{"compound": "Ba3GaIn2Mg3", "space_group": "P-62m", "system": "biaxially strained by +3% in the (11-20) plane, cell otherwise fixed", "method": "r2SCAN+SOC", "mean density of states in a window of roughly ±0.2 eV centred on EF [states/eV per atom]": 0.909, "strain-induced change in total energy [meV atom⁻¹]": 10.89, "⟨σ∥⟩ (tension positive) [GPa]": 1.685}
{"compound": "VSe2", "space_group": "R3m", "system": "on the lattice of TaSe2", "method": "DFT-LDA", "mean density of states in a window of roughly ±0.2 eV centred on EF [states/eV per atom]": 0.602, "spin polarisation of the electronic states near the Fermi level [%]": -19.90, "maximum local spin moment [μ_B]": 0.970}
{"compound": "AuPd2CuSn2", "space_group": "P3m1", "system": "+1% uniaxial strain along [1-100], other dimensions held", "method": "hybrid DFT (HSE06)", "mean density of states in a window of roughly ±0.2 eV centred on EF [states/eV per atom]": 0.262, "strain-induced change in total energy [meV atom⁻¹]": 0.959, "uniaxial stress (tension positive) [GPa]": 1.714}
{"compound": "Co5Ga2Mn", "space_group": "I4/mmm", "system": "(110) plane strained biaxially by +2%", "method": "OFR2", "mean density of states in a window of roughly ±0.2 eV centred on EF [states/eV per atom]": 0.597, "spin polarisation of the electronic states near the Fermi level [%]": -19.11, "maximum local spin moment [μ_B]": 3.061}
{"compound": "As2BaTi", "space_group": "P63/mmc", "method": "DFT (PBEsol)", "mean density of states in a window of roughly ±0.2 eV centred on EF [states/eV per atom]": 0.289}
{"compound": "CdAg3", "space_group": "P63/mmc", "system": "+0.75% biaxial strain in the (0001) plane", "method": "MVS", "mean density of states in a window of roughly ±0.2 eV centred on EF [states/eV per atom]": 0.247}
{"compound": "Mo3Pt5", "space_group": "P4/mmm", "method": "r2SCAN+D3(BJ)", "mean density of states in a window of roughly ±0.2 eV centred on EF [states/eV per atom]": 0.685}
{"compound": "AuInPd", "space_group": "I4mm", "method": "DFT (r2SCAN)", "mean density of states in a window of roughly ±0.2 eV centred on EF [states/eV per atom]": 0.337, "mean magnitude of the group velocity on the Fermi surface [10⁵ m/s]": 11.07}
{"compound": "La2Pd3CuIn4", "space_group": "P-4m2", "system": "on the lattice of La2Pd3CuAl4", "method": "vdW-DF-cx", "remark": "doubtful", "mean density of states in a window of roughly ±0.2 eV centred on EF [states/eV per atom]": 0.590}
{"compound": "HfPt3Zn2", "space_group": "P4/mmm", "method": "DFT (PBEsol)", "mean density of states in a window of roughly ±0.2 eV centred on EF [states/eV per atom]": 0.465}
{"compound": "LaNiO3", "space_group": "R-3c", "system": "-1.2% uniaxial strain along [1-100]", "method": "DFT (PBEsol)", "remark": "doubtful: the average over energy may be far from the value at the Fermi level itself, and can even change the other way", "mean density of states in a window of roughly ±0.2 eV centred on EF [states/eV per atom]": 0.363}
{"compound": "Ba2NiPdSb2", "space_group": "P-6m2", "method": "DFT (PBEsol)", "mean density of states in a window of roughly ±0.2 eV centred on EF [states/eV per atom]": 0.893, "spin polarisation of the electronic states near the Fermi level [%]": -10.64, "VRH shear modulus G [GPa]": 21.53, "E_VRH [GPa]": 57.39, "c11 [GPa]": 100.8, "c12 [GPa]": 69.79}
{"compound": "Sc3VRu4", "space_group": "R-3m", "method": "WC", "mean density of states in a window of roughly ±0.2 eV centred on EF [states/eV per atom]": 0.588}
{"compound": "Pd3Al", "space_group": "P63/mmc", "method": "OFR2", "mean density of states in a window of roughly ±0.2 eV centred on EF [states/eV per atom]": 0.819}
{"compound": "PdCuSn4", "space_group": "P4/mmm", "method": "vdW-DF3-opt1", "mean density of states in a window of roughly ±0.2 eV centred on EF [states/eV per atom]": 0.364}
{"compound": "Fe2MnSi", "space_group": "Fm-3m", "method": "DFT-LDA", "mean density of states in a window of roughly ±0.2 eV centred on EF [states/eV per atom]": 1.009, "mean magnitude of the group velocity on the Fermi surface [10⁵ m/s]": 1.378, "spin polarisation of the electronic states near the Fermi level [%]": 95.51, "maximum local spin moment [μ_B]": 2.319}
{"compound": "CoIrLa", "space_group": "Imma", "system": "at a pressure of 5 GPa", "method": "DFT (PBEsol)", "mean density of states in a window of roughly ±0.2 eV centred on EF [states/eV per atom]": 1.027}
{"compound": "Fe3Ge", "space_group": "Pm-3m", "system": "+1% biaxial strain in the (001) plane", "method": "DFT-LDA", "mean density of states in a window of roughly ±0.2 eV centred on EF [states/eV per atom]": 0.940, "mean magnitude of the group velocity on the Fermi surface [10⁵ m/s]": 2.118, "spin polarisation of the electronic states near the Fermi level [%]": -67.60, "maximum local spin moment [μ_B]": 2.183, "experiment": "unstrained Fe3Ge (Pm-3m): ordered moment = 2.2 μB (for Fe, magnetization and Mossbauer spectroscopy)"}
{"compound": "HfTi2Cr2N5", "space_group": "R3m", "system": "+0.8% biaxial strain in the (0001) plane", "method": "HSE12", "mean density of states in a window of roughly ±0.2 eV centred on EF [states/eV per atom]": 0.137, "spin polarisation of the electronic states near the Fermi level [%]": -18.34, "maximum local spin moment [μ_B]": 2.618, "strain-induced change in total energy [meV atom⁻¹]": 2.328, "⟨σ∥⟩ (tension positive) [GPa]": 4.721}
{"compound": "CdMnZr2", "space_group": "P4/mmm", "system": "at a pressure of 7.5 GPa", "method": "DFT (PBEsol)", "mean density of states in a window of roughly ±0.2 eV centred on EF [states/eV per atom]": 0.837, "mean magnitude of the group velocity on the Fermi surface [10⁵ m/s]": 3.223}
{"compound": "Pt6TiY", "space_group": "P4/mmm", "method": "DFT (PBEsol)", "mean density of states in a window of roughly ±0.2 eV centred on EF [states/eV per atom]": 0.482}
{"compound": "Te2V", "space_group": "R3m", "method": "LDA (VWN)", "remark": "doubtful: differences from other cells or methods may come from unequal k-meshes, smearings or other settings", "mean density of states in a window of roughly ±0.2 eV centred on EF [states/eV per atom]": 0.758, "spin polarisation of the electronic states near the Fermi level [%]": -23.34, "maximum local spin moment [μ_B]": 0.619}
{"compound": "C2GaSeTi4", "space_group": "P-6m2", "method": "DFT (PBEsol)", "mean density of states in a window of roughly ±0.2 eV centred on EF [states/eV per atom]": 0.265, "VRH shear modulus G [GPa]": 124.3, "E_VRH [GPa]": 295.9, "c11 [GPa]": 328.2, "c12 [GPa]": 74.53, "c13 [GPa]": 82.64}
{"compound": "Ga2O2ScY5", "space_group": "Amm2", "system": "+3% shear deformation between [010] and [100]", "method": "DFT (r2SCAN)", "mean density of states in a window of roughly ±0.2 eV centred on EF [states/eV per atom]": 0.686, "strain-induced change in total energy [meV atom⁻¹]": 3.178, "τ_shear [GPa]": 1.664}
{"compound": "BaPt2Si", "space_group": "Pmmn", "system": "same cell size and shape as BaCo2Si", "method": "DFT (PBEsol)", "mean density of states in a window of roughly ±0.2 eV centred on EF [states/eV per atom]": 0.386}
{"compound": "Li7Sn", "space_group": "P-1", "method": "hybrid DFT (HSE06)", "mean density of states in a window of roughly ±0.2 eV centred on EF [states/eV per atom]": 0.245}
{"compound": "ordered Ba0.5Sr0.5NiZnGe2", "space_group": "C222", "system": "at a pressure of 4 GPa", "method": "SCAN+rVV10", "mean density of states in a window of roughly ±0.2 eV centred on EF [states/eV per atom]": 0.456}
{"compound": "NbCo4Ag5", "space_group": "P4/mmm", "method": "DFT-LDA", "mean density of states in a window of roughly ±0.2 eV centred on EF [states/eV per atom]": 1.277, "spin polarisation of the electronic states near the Fermi level [%]": -67.85, "maximum local spin moment [μ_B]": 1.684}
{"compound": "CuIrNbRu", "space_group": "Pmmm", "system": "biaxially strained by +2.4% in the (001) plane, cell otherwise fixed", "method": "DFT (r2SCAN)", "mean density of states in a window of roughly ±0.2 eV centred on EF [states/eV per atom]": 0.933, "mean magnitude of the group velocity on the Fermi surface [10⁵ m/s]": 2.857, "strain-induced change in total energy [meV atom⁻¹]": 27.07, "⟨σ∥⟩ (tension positive) [GPa]": 12.23}
{"compound": "MnP-type IrSi", "system": "ε_[010] = +1.5%, uniaxial", "method": "vdW-DF2", "mean density of states in a window of roughly ±0.2 eV centred on EF [states/eV per atom]": 0.577, "uniaxial stress (tension positive) [GPa]": 0.981}
{"compound": "OScSi", "space_group": "C2/m", "system": "same cell size and shape as LaSiO", "method": "DFT (r2SCAN)", "mean density of states in a window of roughly ±0.2 eV centred on EF [states/eV per atom]": 0.230}
{"compound": "Al6CoCu", "space_group": "P-6m2", "method": "DFT-LDA", "remark": "doubtful", "mean density of states in a window of roughly ±0.2 eV centred on EF [states/eV per atom]": 0.409}